DFT results

With HISS, we obtain for orthorhombic Hf2ZrCrN2 (space group Amm2) an electronic DOS in a window of about ±0.4 eV centered on the Fermi energy of 0.367 states/eV per atom, a spin polarisation of the electronic states near the Fermi level of 11.47 % and a largest atomic spin magnetic moment of 3.023 Bohr magnetons.
With LDA, we obtain for orthorhombic Cd2Mg2S3Se (space group Pmm2) (P = 3 GPa) a volume per atom of 23.1 Å³/atom.
Measurements on SeO2 (P42/mbc) find a volume of 14.65 Å³/atom (173 K, diffraction). Calculations on downeyite (SeO2) with HSE06+D3(BJ) yield a volume per atom of 14.4 Å³/atom.
With LDA, we obtain for BaMgBiBr (space group R-3m) an electron band mass of 0.18 m_e.
With HSE06, we obtain for hexagonal HfCuGa (space group P-6m2) a heat of formation of -0.43 eV per atom.
With rSCAN, we obtain for hexagonal TaNiP (space group P-6m2) (cell parameters taken from HfNiP) a magnetic moment of 0.00 μB/atom.
Calculations on rhombohedral Hf2GaN (space group R3m) (P = 10 GPa) with HISS+SOC yield a computed E_g of 0.00 eV.
Calculations on cubic BaIn2O4 (space group Fd-3m) with MACE-MPA-0 (machine-learned potential) yield a Voigt–Reuss–Hill shear modulus of 26.46 GPa, an aggregate Young's modulus Y (VRH) of 72.92 GPa, a C11 of 117.0 GPa, a C12 of 91.00 GPa, a C44 of 42.38 GPa and a Voigt-Reuss-Hill Poisson ratio ν_VRH of 0.378.
Calculations on Pd3Te2 (space group R32) with GGA-PBEsol yield a volume per atom of 20.8 Å³/atom.
With r2SCAN-L, we obtain for tetragonal LaYV2O8 (space group I-4m2) an electron band mass of 1.27 m_e.
In experiments on unstrained MnCu2Al (L2_1 (Heusler), Fm-3m), the saturation moment per atom is 1 μB (approximate, per Mn atom, fully ordered, extrapolated to 0 K). With TM, we obtain for cubic MnCu2Al (space group Fm-3m) (cell parameters taken from MnNi2Al) a magnetic moment of 0.86 μB/atom.
With GGA-PBEsol, we obtain for cubic TaNiSi (space group F-43m) (P = 10 GPa) a volume per atom of 14.1 Å³/atom.